DFT results

We ran LDA on α-zirconium in No. 194 (biaxially strained by +3% in the (10-10) plane) and found that its theoretical bandgap is 0.00 eV. Experiment gives unstrained Zr (P63/mmc) a band gap of 0 eV (a metal, no gap).